DFT results

When IrRhSrGe₂ (#119) is calculated with DFT (PBEsol), the bulk modulus K is 105 GPa. When TaTi₂Ge₃ (#47) is calculated with HSE06 hybrid DFT (remark: without LO-TO splitting), the highest optical phonon frequency at Γ is 286 cm-1. When LaCN₂I (#11) is calculated with DFT (PBEsol), the frequency of the highest optical mode at Γ in the computed cell is 2000 cm-1. We ran HSE06 hybrid DFT on Sn₂Ta₂S₇Se (#156) and found that its density of electronic states g(E) within roughly 0.4 eV on either side of the Fermi level is 0.256 states/eV per atom. When AgCaYF6 (P3) is calculated with HISS, the calculated band gap is 6.6 eV. When GaLaMgCa (#216) is calculated with PET-OMat-S (machine-learned potential), the lowest Γ-point phonon frequency excluding acoustic modes (imaginary reported as negative) is 95.37 cm-1. We ran PBEsol+DMFT on NbZrHf₂N₄ (#156) and found that its maximum long-time d-shell magnetic moment in the paramagnetic phase is 0.054 Bohr magnetons, its largest instantaneous d-shell magnetic moment is 1.580 Bohr magnetons and its m*/m_band is 1.016. When LaAg₃Ca₂ (#123) is calculated with DFT (PBEsol), the lowest Γ-point phonon frequency excluding acoustic modes (imaginary reported as negative) is 54.59 cm-1. When VCaO₂H (#123) is calculated with SOGGA (remark: not the ground state; doubtful), the bulk modulus K is 163 GPa. When ScAuFr₂Br₂Cl₄ (#139) is calculated with r2SCAN+SOC, the hole effective mass (harmonic mean over directions) is 1.065 m_e. When AgRbSiF₆ (#149) is calculated with r2SCAN meta-GGA, the atomic volume is 17 Å^3/atom. We ran GAM on RbCsHOCl (#1) ((001) in-plane biaxial strain of +1.5%, no out-of-plane cell relaxation) (remark: without LO-TO splitting) and found that its highest optical phonon frequency at Γ is 3862 cm-1. When ZnCa₂SrBa (#123) is calculated with PET-OMat-S (machine-learned potential), the formation energy per atom is 0.0 eV per atom. We ran r2SCAN+D3(BJ)-ATM on Ba3Sc4O9 (R-3) (remark: doubtful) and found that its effective mass of electrons is 2.01 m_e. When lithium arsenide (Li₃As) (#225) is calculated with r2SCAN meta-GGA, the atomic volume is 14 Å^3/atom. In experiments on Li3As (P63/mmc), the volume is 16.27 Å³/atom (diffraction). We ran DFT-LDA on CGe₃Si (#44) and found that its formation energy per atom is 0.5 eV per atom. When ZnAuPd (#107) ((001) in-plane biaxial strain of +2.25%, no out-of-plane cell relaxation) is calculated with r2SCAN+SOC, the calculated band gap is 0.0 eV. We ran HSE06 hybrid DFT on MnTi₇Ge₄ (#12) (ε_biax = +1.6% in the (001) plane) and found that its atomic volume is 16 Å^3/atom. We ran r2SCAN meta-GGA on RhTa₂ (#140) and found that its atomic volume is 17 Å^3/atom. When ScF3 (Pm-3m) is calculated with HISS, the calculated band gap is 10.1 eV. When AlInAg₂Te₄ (#82) is calculated with PET-OMat-S+D3(BJ) (machine-learned potential), the G_Hill is 13.43 GPa, the Young's modulus (Voigt–Reuss–Hill average) is 36.63 GPa, the c11 is 56.70 GPa, the c12 is 40.01 GPa, the c13 is 39.53 GPa and the c33 is 52.75 GPa. When CrMoW₂ (#225) is calculated with HSE06 hybrid DFT, the calculated band gap is 0.0 eV. When Ba2PCl (R-3m) is calculated with DFT (PBEsol), the bulk modulus K is 31 GPa. When Ga₂AuPt₃Mg₄ (#5) is calculated with DFT (PBEsol) (remark: without LO-TO splitting), the highest optical phonon frequency at Γ is 293 cm-1. We ran DFT (PBEsol) on KRbO (#216) and found that its G_Hill is 10.14 GPa, its Young's modulus (Voigt–Reuss–Hill average) is 27.21 GPa, its c11 is 64.07 GPa, its c12 is 11.16 GPa and its c44 is 4.63 GPa. When IrLaCa₂Sr (#123) is calculated with PET-OMat-S (machine-learned potential) (remark: without LO-TO splitting), the highest optical phonon frequency at Γ is 197 cm-1. When InNaCs₂I₄ (#10) is calculated with r2SCAN+rVV10 (remark: doubtful), the hole effective mass (harmonic mean over directions) is 0.954 m_e. When hcp iron ([0001]–[11̄00] shear strain: +2.25%) is calculated with vdW-DF2, the lowest Γ-point phonon frequency excluding acoustic modes (imaginary reported as negative) is 214.5 cm-1. We ran N12 on MnAuCaSi₂ (#119) and found that its bulk modulus K is 91 GPa. When Tl2AlGaS4 (I-42m) is calculated with r2SCAN meta-GGA, the lowest Γ-point phonon frequency excluding acoustic modes (imaginary reported as negative) is -61.68 cm-1. When delafossite AgAlO2 (R-3m) (at 12 GPa) is calculated with r2SCAN meta-GGA, the c33 is 631.6 GPa, the c44 is 6.45 GPa and the VRH Poisson's ratio is 0.380. We ran DFT (PBEsol) on RhAgTe₂ (#166) (remark: without LO-TO splitting) and found that its highest optical phonon frequency at Γ is 231 cm-1.